First-principles data

Calculations on HfGeO4 (100) (Cmmm, No. 65) (9.9 Å slab) with PW91 yield an ionization energy of 7.62 eV.

With PBEsol, we obtain for the (001) surface of LiMgN (Pnma) (7.5 Å film) an ionization energy of 2.81 eV.

Calculations on TaSrNO2 (010) (Pmc2_1, No. 26) (5.7 Å slab) with PBE yield an ionization energy of 3.65 eV.

With PBEsol+D3, we obtain for AuRbBr3 (010) (C2/m, No. 12) (11.2 Å slab) an ionization energy of 6.13 eV.

With PBEsol, we obtain for a (001)-oriented film of PdSr2O3 (around 13 angstroms thick, outermost strontium swapped out for barium) an ionization energy of 2.14 eV.

With HSE06@PBE, we obtain for a 2D sheet of Sn8Te3SSe4 an ionization energy of 3.96 eV.

With LDA, we obtain for a 2D sheet of GaInS2 (P6_3mc, No. 186) (1 ML) (remark: doubtful) an ionization energy of 6.70 eV.

With LDA, we obtain for a 2D sheet of PtZrSe4 (P2/m, No. 10) (1 ML) an ionization energy of 5.34 eV.

With HSE06@PBE, we obtain for Si3As3N (0001) (P6_3/m, No. 176) (9.6 Å slab) an ionization energy of 5.58 eV.

With PBE, we obtain for AlGa2AsSb2 (11-20) (P3m1, No. 156) (4.3 Å slab) an ionization energy of 5.08 eV.

Calculations on a sheet of PbSe (Cmcm) (1 layer) with WC yield an ionization energy of 4.52 eV.

With HSE06@PBE, we obtain for cubic GaN (110) (9.5 Å slab) an ionization energy of 6.66 eV. Experimentally, GaN (P63mc) has an ionisation energy of 7.5 eV (p-type; sum of electron affinity and band gap).

With PBE0@PBE, we obtain for In2PAs (11-20) (P3m1, No. 156) (4.2 Å slab) an ionization energy of 6.17 eV.

With r2SCAN, we obtain for In5P2AsSb2 (11-20) (R3m, No. 160) (6.5 Å slab) an ionization energy of 5.11 eV.

With r2SCAN, we obtain for InP (110) (4.2 Å slab) an ionization energy of 5.61 eV. Measurements on it find an ionisation energy of 5.69 eV ((110) face, photoelectric threshold).

Calculations on Ga3PAsSb (11-20) (P3m1, No. 156) (6.0 Å slab) with LDA yield an ionization energy of 5.18 eV.

With PBEsol, we obtain for GaSc2N3 (010) (Immm, No. 71) (4.5 Å slab) an ionization energy of 3.96 eV.

Calculations on Ga2InN3 (100) (Cmc2_1, No. 36) (10.0 Å slab) with HSE06@PBE yield an ionization energy of 6.82 eV.

With MS2, we obtain for a 2D sheet of Ga3InS4 (remark: doubtful) an ionization energy of 6.55 eV.

With HSE06@PBE, we obtain for the (110) surface of rock-salt YN (Fm-3m) (6.9 Å film) an ionization energy of 3.55 eV.

Calculations on LuLaO3 (11-20) (P3m1, No. 156) (3.8 Å slab) with PBE yield an ionization energy of 4.57 eV.

With WC, we obtain for the (110) surface of zinc-blende GaAs (F-43m) (12.2 Å film) an ionization energy of 4.86 eV. As measured, the (110) surface of GaAs (F-43m) has an ionisation energy of 5.47 eV (single crystal, (110) face, cleaved surface, photoelectric yield spectra).

Calculations on 2H-AlP (11-20) (3.9 Å slab) with PBE0@PBE yield an ionization energy of 6.85 eV.

With optB88-vdW, we obtain for a sheet of MoPtS3Se (Pm) (2 layers) (remark: doubtful) an ionization energy of 5.73 eV.

With r2SCAN, we obtain for the (100) surface of SiGeO4 (P-421m) (4.4 Å film) an ionization energy of 8.31 eV.

Calculations on the (11-20) surface of ZnSiP2 (R3m) (3.8 Å film) with PBE yield an ionization energy of 5.83 eV.

Calculations on In2O3 (0001) (P3_121, No. 152) (9.8 Å slab) with PBEsol yield an ionization energy of 6.93 eV. In the lab, In2O3 (Ia-3) shows an ionisation energy of 8.15 eV.

With PBE, we obtain for Zn3CdO4 (11-20) (P3m1, No. 156) (8.4 Å slab) an ionization energy of 5.86 eV.

With PBE+D3(BJ), we obtain for a 2D sheet of Sn2MgO3 (Cmme, No. 67) (2L) an ionization energy of 4.12 eV.

With r²SCAN+rVV10, we obtain for a (110)-oriented film of InSb (around 9 angstroms thick, outermost antimony swapped out for arsenic) an ionization energy of 4.94 eV.

Calculations on hexagonal WO3 (11-20) (P6/mmm, No. 191) (8.6 Å slab) with PBEsol yield an ionization energy of 6.89 eV.

Calculations on SnGeSi (100) (Ima2, No. 46) (H-passivated thin film, t = 6.2 Å) with PBE yield an ionization energy of 4.65 eV.